Calculated properties

Task: estimate the DFT (r2SCAN) result for NaBaBO₃ (space group C2/m, #12).
Answer: volume per atom 13 A^3/atom
In experiments on NaBaBO3 (C2/m), the volume is 13.52 Å³/atom (296 K, diffraction).